Within PBEsol, In<sub>5</sub>BP<sub>6</sub> (#8) (remark: without LO-TO splitting) is found to have a highest Γ-point phonon frequency of 581 cm^-1. NiAs-type titanium monoantimonide (#194) was studied in PET-OMat-S (machine-learned potential), where its average volume per atom equals 22 A^3/atom. Experiment gives TiSb (P63/mmc) a volume of 22.91 Å³/atom (diffraction). niobium phosphide (NbP) (#225) was studied in PBE, where its density ρ equals 6.316 g/cm^3, its average nearest-neighbour interatomic distance equals 2.535 angstrom, its a-axis length equals 5.069 angstrom and its mean distance between the phosphorus site and the 6 closest atoms equals 2.535 angstrom. In experiments on NbP (tetragonal, I41md), the density is 6.5 g/cm³ (298 K). ordered Mg<sub>0.25</sub>Hg<sub>0.75</sub>S (#6) was studied in MACE-MPA-0 (machine-learned potential) (remark: without LO-TO splitting), where its highest Γ-point phonon frequency equals 302 cm^-1. Within PBE, Cu5Ge2 (R-3m) (-3.6% biaxial strain in the (0001) plane) is found to have an a-axis length of 3.978 angstrom, a cell parameter along the c axis of 20.72 angstrom, a density ρ of 8.123 g/cm^3, an average nearest-neighbour interatomic distance of 2.456 angstrom, a distance from germanium to the closest atom in its first coordination shell of 2.442 angstrom and a largest Ge–ligand distance in the first coordination shell of 2.892 angstrom. Within LDA, Ta2VN3 (P-6) (-2.25% biaxial strain in the (0001) plane) (remark: doubtful) is found to have a density of states within about 0.2 eV of the Fermi energy of 0.179 states/eV per atom. Within PBEsol, the gallium silicide GaSi<sub>2</sub> (#164) (at the lattice parameters of GaAl<sub>2</sub>) (remark: doubtful) is found to have an average band velocity magnitude at E<sub>F</sub> of 11.78 10⁵ m/s. Within PET-MAD-S 1.6+D3(BJ) (machine-learned potential), ordered Sc<sub>0.5</sub>Al<sub>0.5</sub>N (#8) (-1.5% biaxial strain parallel to (010)) is found to have an average volume per atom of 12 A^3/atom. the rubidium silver sulfide RbAgS (#129) was studied in PBEsol+D3(BJ), where its elastic constant C<sub>13</sub> equals 31.17 GPa, its elastic constant C<sub>33</sub> equals 66.99 GPa, its elastic constant C<sub>44</sub> equals 12.51 GPa, its ν (Hill average) equals 0.314, its longitudinal wave velocity of the polycrystalline aggregate equals 3.455 km/s and its aggregate shear-wave velocity V<sub>S</sub> equals 1.799 km/s. Mg2TiO4 (P4122) was studied in AM05 (remark: doubtful), where its electron effective mass equals 5.19 m_e. ordered RuGe<sub>0.75</sub>Si<sub>0.25</sub> (#146) was studied in PET-OMat-S+D3(BJ) (machine-learned potential), where its ΔH<sub>f</sub> equals -0.4 eV per atom. hexagonal close-packed nickel was studied in PBE, where its bulk elastic modulus equals 196 GPa. In the lab, Ni (Fm-3m) shows a bulk modulus of 177.3 GPa (soft). Within PET-OMat-S (machine-learned potential), SiGe (P3m1) (+3.6% uniaxial strain along [11-20]) is found to have a strain energy of 10.66 meV atom⁻¹ and a longitudinal stress in uniaxial tension (+) or compression (−) of 4.242 GPa. Within MACE-MPA-0 (machine-learned potential), PbZn<sub>2</sub>SeTe<sub>2</sub> (#44) is found to have an average volume per atom of 33 A^3/atom. the tantalum molybdenum selenide TaMoSe<sub>4</sub> (#187) (+1% biaxial strain parallel to (0001)) was studied in revPBE, where its density of states within about 0.2 eV of the Fermi energy equals 0.425 states/eV per atom. Within PBE0@PBE, aluminum selenide (Al<sub>2</sub>Se<sub>3</sub>) (#146) ((0001)-plane biaxial strain: +2.25%, cell clamped out of plane) is found to have a calculated band gap E<sub>g</sub> of 2.4 eV. Experimentally, unstrained Al2Se3 (wurtzite, P63mc) has a band gap of 3.1 eV (298 K). cobalt (Co) (#213) was studied in PBEsol, where its average volume per atom equals 11 A^3/atom. When Co (Fm-3m) is measured, the volume is 11.13 Å³/atom (diffraction). Within PBE, ordered Ga<sub>0.5</sub>In<sub>1.5</sub>O<sub>3</sub> (#8) (+0.8% biaxial strain parallel to (001)) is found to have a strain energy of 0.553 meV atom⁻¹ and a mean in-plane stress (negative in compression) of 1.046 GPa. Within r²SCAN+rVV10, Sr2HfNbO6 (P4/mmm) is found to have an average volume per atom of 14 A^3/atom. Within PET-OMAD-S (machine-learned potential), delafossite copper tantalum nitride (#166) (uniaxially strained by -1% along [1-100]) is found to have an average volume per atom of 12 A^3/atom. As measured, unstrained CuTaN2 (R-3m) has a volume of 12.38 Å³/atom (293 K, diffraction). Within rigid-ion Morse (force field), Ruddlesden-Popper Sr2TiO4 (I4/mmm) (remark: without LO-TO splitting) is found to have a highest Γ-point phonon frequency of 691 cm^-1. As measured, Sr2TiO4 (I4/mmm) has a highest zone-centre phonon of 578 cm⁻¹ (powder, Raman). NaLiS2 (P3m1) was studied in PBE, where its hole effective mass (harmonic mean over directions) equals 1.423 m_e. Within PBE+D3(BJ), CdI2-type platinum diselenide (remark: doubtful) is found to have a Drude plasma energy ħω_p averaged over directions of 2.937 eV. When it is measured, the plasma energy is 1.09 eV (in the basal plane, at 10 K, from infrared reflectivity, on a single crystal). iridium (Ir) was studied in LDA, where its bulk elastic modulus equals 408 GPa. Experiment gives it a bulk modulus of 355 GPa (fcc, 300 K). Within PBE, the indium gallium phosphide In<sub>2</sub>Ga<sub>5</sub>P<sub>7</sub> (#160) (-1.5% biaxial strain parallel to (0001)) is found to have a hole effective mass (harmonic mean over directions) of 0.241 m_e, a strain energy of 5.288 meV atom⁻¹ and a mean in-plane stress (negative in compression) of -2.495 GPa. Within PBE, the lanthanum copper indium oxide LaCu<sub>2</sub>InO<sub>4</sub> (#12) (+1% biaxial strain parallel to (001)) (remark: without LO-TO splitting) is found to have a highest Γ-point phonon frequency of 613 cm^-1. Within PET-MAD-S 1.6 (machine-learned potential), the iridium molybdenum oxide IrMoO<sub>5</sub> (#51) is found to have a shear modulus (VRH average) of 59.01 GPa, a polycrystalline Young's modulus (Hill) of 161.9 GPa, a ν (Hill average) of 0.372, a longitudinal wave velocity of the polycrystalline aggregate of 6.171 km/s, an aggregate shear-wave velocity V<sub>S</sub> of 2.789 km/s and an elastic-constant Debye temperature T<sub>D</sub> of 414.7 K. A sheet of SnPtS4 (+2% uniaxial strain along a shortest lattice vector) was studied in BLYP, where its electron effective mass equals 0.61 m_e. Within PBEsol, ordered Ge<sub>1.5</sub>Si<sub>0.5</sub>C (#194) is found to have an average volume per atom of 13 A^3/atom. Within HSE06, RbLiSO (#156) (at the lattice parameters of KLiSO) is found to have a calculated minimum direct band gap of 1.905 eV. ordered Ga<sub>0.5</sub>Al<sub>0.5</sub>Sb (#12) (+2% biaxial strain parallel to (001)) was studied in PBE (remark: doubtful), where its strain energy equals 6.519 meV atom⁻¹. Within SevenNet-l3i5 (machine-learned potential), YInTeSe (R3m) is found to have a bulk elastic modulus of 25 GPa.